DFT results

With r2SCAN+D3(BJ), we obtain for Hf3S4SeTe (#156) a cell volume per atom of 23.9 Å³/atom.
With PET-OMat-S (machine-learned potential), we obtain for SrPd2GaAl (#119) a cell volume per atom of 20.7 Å³/atom.
Measurements on KAuSe (Cmcm) find a volume of 29.27 Å³/atom (diffraction). Calculations on KAuSe (#129) with MACE-MPA-0 (machine-learned potential) yield a cell volume per atom of 27.2 Å³/atom.
Calculations on PtAg3 (#221) (at 12 GPa) with PET-OMat-S (machine-learned potential) yield a cell volume per atom of 15.7 Å³/atom.
In experiments on HgS (P3221) at ambient pressure, the volume is 23.55 Å³/atom (diffraction). Calculations on cinnabar (mercury(II) sulfide) (at 1.5 GPa) with HSE06+D3 yield a cell volume per atom of 23.4 Å³/atom.
With PET-OMat-S (machine-learned potential), we obtain for MnIrPt6 (I4/mmm) a cell volume per atom of 15.3 Å³/atom.
Calculations on CuBi2PtO6 (#146) with MACE-MPA-0 (machine-learned potential) yield a cell volume per atom of 13.1 Å³/atom.
Measurements on KYbS2 (R-3m) find a volume of 24.70 Å³/atom (301 K, diffraction). With MACE-MPA-0 (machine-learned potential), we obtain for KYbS2 (#194) (remark: doubtful: it relaxed to a cell whose proportions differ from the given one's by over 8%) a cell volume per atom of 26.6 Å³/atom.
With HSEsol, we obtain for Ru6BSi2 (P-62m) a cell volume per atom of 11.9 Å³/atom.
Experiment gives unstrained Pd (Fm-3m) a volume of 14.71 Å³/atom (diffraction). Calculations on Pd (Fm-3m) (-0.75% biaxial strain in the (111) plane) with LAK yield a cell volume per atom of 16.3 Å³/atom.
With PET-OMat-S (machine-learned potential), we obtain for ordered Ta0.5Nb1.5PdSi2 (#8) a cell volume per atom of 15.5 Å³/atom.
Calculations on V5Si (#65) (-2% isotropic strain within the (001) plane) with DFT (r2SCAN) yield a cell volume per atom of 12.9 Å³/atom.